Computed values

SCAN run on tetragonal Ca₂Rh (I4/mmm, #139) finished: atomic volume = 26.9 Å^3/atom
SCAN run on rhombohedral Hf₂W₃Mn (R-3m, #166) finished: atomic volume = 16.6 Å^3/atom
PBEsol run on In4PAs2Sb (P-42m) finished: atomic volume = 29.0 Å^3/atom
r2SCAN run on monoclinic Fr₂Ga₂As₂O (C2/m, #12) finished: atomic volume = 27.8 Å^3/atom
r2SCAN run on trigonal Pd₂AuSn₂ (P-3m1, #164) finished: atomic volume = 19.8 Å^3/atom
MACE-MPA-0 (machine-learned potential) run on tetragonal TiAu₂ (I4/mmm, #139), ε_[100] = +0.8%, uniaxial finished: atomic volume = 17.2 Å^3/atom; vs expt.: unstrained TiAu2 (I4/mmm): volume 16.74 Å³/atom (diffraction)
r2SCAN run on Cu2InGaS4 (I-4) finished: atomic volume = 19.9 Å^3/atom
PBEsol run on rhombohedral ZnAlSbTe (R3m, #160) finished: atomic volume = 28.6 Å^3/atom